crystal  space group  system  method  incompressibility [GPa]  measured
LaTiPt2Ge2  P-3m1  -  SevenNet-l3i5 (machine-learned potential)  116  -
cubic Ba2 Br1 Li1 O6  Fm-3m, #225  -  DFT-PBEsol  91  -
alpha-quartz germanium(IV) oxide  P3_121, #152  -  DFT-PBEsol  38  bulk modulus = 39.2 GPa (single crystal, high-pressure single-crystal X-ray diffraction)
trigonal C1 Hf6  P-31m, #162  -  PET-OMAD-S (machine-learned potential)  107  -
orthorhombic lanthanum orthochromite (LaCrO3)  Imma, #74  -  DFT-PBEsol  192  LaCrO3 (Pnma): bulk modulus = 188 GPa (high-pressure neutron powder diffraction at room temperature)
CaAsP2  P-1  -  DFT (r2SCAN)  53  -
Fe7Co5PdNi  P4mm  -  PET-OMat-S (machine-learned potential)  169  -
monoclinic Co6 Ni1 Pd1  Pm, #6  ordering with Pm symmetry, 67% of pairs unlike  EAM (force field)  180  -
tetragonal N1 Ti1 V2  P4/nmm, #129  -  PET-OMat-S (machine-learned potential)  199  -
orthorhombic Cd2 O4 Pt1  Cmmm, #65  in the Ca2PtO4 lattice  DFT (r2SCAN)  109  -
monoclinic Cd3 Cl3 P1  Pm, #6  in the Cd3AsCl3 lattice  DFT (r2SCAN)  15  -
Al3Se2S  P3m1  -  r2SCAN+D3(BJ)  32  -
tetragonal Al5 Co1 Rh4  P4/mmm, #123  -  DFT (r2SCAN)  206  -
SnSi3O8  C2  -  DFT-PBEsol  10  -
monoclinic Cl1 H3 Li1 N1  P2_1, #4  -  rev-vdW-DF2  17  -
tetragonal Mg1 Pb2 S1 Se2  I4mm, #107  -  PET-OMAD-S (machine-learned potential)  50  -
AgTaO3  Pm-3m  on the lattice of KTaO3  B3LYP  196  -
rhombohedral ordered Hg0.25Cd0.75S0.75Te0.25  R3m, #160  -  PET-OMat-S (machine-learned potential)  46  -
orthorhombic ordered Hg0.2Cd0.8S0.6Se0.4  Imm2, #44  -  Stillinger-Weber (force field)  59  -
Cu3IrIn8  Pm-3m  -  DFT-PBEsol  80  -
hexagonal Cu1 Gd1 In1  P-62m, #189  -  SevenNet-l3i5 (machine-learned potential)  71  -
tetragonal Cu3 Fe1 Ni3  I4mm, #107  -  EAM (force field)  143  -
monoclinic lutetium orthoniobate (LuNbO4)  P2/c, #13  -  DFT (r2SCAN)  171  -
tetragonal Bi3 Ca7 O2  I4/mmm, #139  in the Sr7Bi3O2 lattice  DFT (r2SCAN)  17  -